Compound  Space group  System  Method  Remark  Result  experiment
InAl₃P₃N  P3m1  -  PBEsol  without LO-TO splitting  highest Γ-point phonon frequency 692 cm-1  -
sulvanite-type copper vanadium telluride  -  -  r²SCAN  -  lattice parameter a 5.907 Å; volumetric mass density 6.059 g/cm^3; mean distance to the closest neighbouring atom 2.559 Å  a = 5.859 Å (powder)
IrIn₂  C2/m  +3% biaxial strain in the (001) plane  PBEsol  doubtful  strain energy 13.12 meV/atom  -
Ba₃Ti₂Se₆  I4/mmm  -  PBEsol  -  min. optical phonon freq. at Γ (imag. as negative) 36.72 cm-1  -
BaCaCdSe₃  Cmcm  -  r²SCAN  -  min. optical phonon freq. at Γ (imag. as negative) 32.93 cm-1; mean electronic dielectric constant ε_∞ 5.488; n_∞ (orientational average) 2.343  -
LaGaSe₂  P2₁  at 4 GPa  HISS+SOC  -  mean atomic volume 23.5 Å³ per atom  -
HfW₂TiO₈  Cmmm  -  PBEsol  -  elastic-constant Debye temperature T_D 516.7 K  -
BaSr₂CaTe₄  P2/m  -  r²SCAN  -  calculated smallest valence-to-conduction band gap at the same k-point 2.036 eV  -
ε-tetramanganese nitride  -  +0.5% uniaxial strain along [001]  PBEsol  doubtful  magnetic moment 0.31 μB/atom  unstrained Mn4N (Pm-3m): saturation moment per atom = 0.2 μB
VAl₂  P6/mmm  -  HSE06  -  calculated bandgap 0.00 eV  -
CN  Pnnm  +1.6% biaxial strain in the (010) plane  r²SCAN  -  maximum first-shell N–neighbour separation r_max 1.489 Å; (010) out-of-plane strain -0.836 %  -
Al₃PAsSb  C222₁  at 4.5 GPa  r²SCAN  -  lattice parameter a 5.679 Å; lattice constant b 16.92 Å; c 5.669 Å; volumetric mass density 3.762 g/cm^3; mean distance to the closest neighbouring atom 2.400 Å; d_min(As–first shell) 2.428 Å  -
Na₂Te₅  C2/m  -  PET-OMAD-S (machine-learned potential)  doubtful: it relaxed to a cell whose proportions differ from the given one's by over 8%; without LO-TO splitting  highest Γ-point phonon frequency 140 cm-1  -
CdZn₃Se₂Te₂  R3m  -  HSE06  -  calculated bandgap 0.90 eV  -
Si₅C₃  I4̄2m  +3% uniaxial strain along [001]  SCAN  -  calculated smallest valence-to-conduction band gap at the same k-point 0.515 eV  -
BaNi3  R-3m  +2% uniaxial strain along [0001]  PET-OMat-S (machine-learned potential)  without LO-TO splitting  highest Γ-point phonon frequency 257 cm-1  -